Computed values

Task: estimate the HSEsol result for alpha-Zr (space group P6₃/mmc).
Answer: elastic constant C33 187 GPa, elastic constant C44 45.6 GPa and elastic constant C66 55.7 GPa
As measured, it has a C33 of 164.8 GPa (single crystal, ultrasonic), a C44 of 32 GPa (single crystal, ultrasonic) and a C66 of 35.5 GPa (α, single crystal).